Calculated properties

1. hafnium oxide (C2/m): PET-OMAD-S (machine-learned potential) cell volume per atom 14.3 Å³/atom [measured: HfO2 (P21/c): volume = 11.53 Å³/atom (diffraction)]
2. Ti3In (Pm-3n), Cd substituting for In, 1 in 8: r2SCAN+SOC substitution energy E_sub 0.68 eV